Computed values

CuGaGeS4 (I-4); HSE06; calculated bandgap energy: 2.8 eV
triclinic Sr2MoO5 (P1, #1); HSE06; calculated bandgap energy: 3.5 eV
orthorhombic Al2VO5 (Cmcm, #63); HSE06; calculated bandgap energy: 2.2 eV
tetragonal Zn5Se4S (I-4, #82); GW (G0W0 from HSE06); calculated bandgap energy: 3.1 eV [lab value: ZnS0.2Se0.8 (P63mc): band gap 2.84 eV (nanostructure, UV-vis absorption edge)]
Cs3AuSn4 (Pmmn); HSE06; calculated bandgap energy: 1.1 eV
orthorhombic Ba5Sb4 (Cmce, #64); HSE06; calculated bandgap energy: 0.8 eV
orthorhombic AgZn2GaS4 (Pmn21, #31); r2SCAN; calculated bandgap energy: 2.2 eV
AuGa (Pnma); LDA; calculated bandgap energy: 0.0 eV [lab value: band gap 0 eV (B31, a metal, no gap)]
rock-salt AgF; HSE06; calculated bandgap energy: 1.4 eV [lab value: band gap 2.8 eV (4.8 K)]
(NH4)2(H3PO4)(SO4) (Pc); HSE06; calculated bandgap energy: 7.3 eV
monoclinic Sr2P2S6 (P21/c, #14); HSE06; calculated bandgap energy: 4.3 eV
hexagonal NaBr (P63/mmc, #194); r2SCAN; calculated bandgap energy: 4.7 eV [lab value: NaBr (Fm-3m): band gap 7.1 eV]
monoclinic ScPO4·2H2O (P21/c, #14); HSE06; calculated bandgap energy: 7.2 eV
rhombohedral Ca3MgO4 (R-3m, #166); HSE06; calculated bandgap energy: 5.6 eV
orthorhombic MgBe2Se3 (Fdd2, #43), start: HSE06; GW (G0W0 from HSE06); calculated bandgap energy: 4.5 eV
monoclinic Ti5VC6 (C2/m, #12); r2SCAN; calculated bandgap energy: 0.0 eV
orthorhombic LiSiON (Pca21, #29); r2SCAN; calculated bandgap energy: 6.2 eV
tetragonal BaCu2S2; HSE06; calculated bandgap energy: 1.4 eV [lab value: BaCu2S2 (α, Pnma): band gap 2.3 eV]
Na3PdIn3O8 (R-3m); HSE06; calculated bandgap energy: 3.3 eV
orthorhombic KCu2NbS4 (Ama2, #40); DD-r²SCANH with spin-orbit coupling; calculated bandgap energy: 3.3 eV
orthorhombic SrMg5Hg2 (Immm, #71); HSE06; calculated bandgap energy: 0.0 eV
elpasolite Cs2LiYBr6; r²SCAN+rVV10; calculated bandgap energy: 4.5 eV [lab value: band gap 5.7 eV]
orthorhombic La2Co3 (Cmce, #64); r2SCAN; calculated bandgap energy: 0.0 eV
rhombohedral Al2CS (R-3m, #166); GW (G0W0 from HSE06); calculated bandgap energy: 4.1 eV
BaMg2O3 (Cmc21); HSE06; calculated bandgap energy: 5.1 eV
SiF4 (I-43m); r²SCAN+rVV10; calculated bandgap energy: 8.8 eV
orthorhombic CuSbS (Pnma, #62); r2SCAN; calculated bandgap energy: 0.0 eV
triclinic AgGeF6 (P-1, #2); r²SCAN+rVV10; calculated bandgap energy: 1.1 eV
orthorhombic Ba(BF4)F (Pmn21, #31); GW (G0W0 from HSE06); calculated bandgap energy: 12.7 eV
orthorhombic BiInTe (Pnma, #62); HSE06; calculated bandgap energy: 1.0 eV
beta'-Mo9O26; r²SCAN+U; calculated bandgap energy: 0.3 eV
YI3 (R-3); r²SCAN+rVV10; calculated bandgap energy: 3.1 eV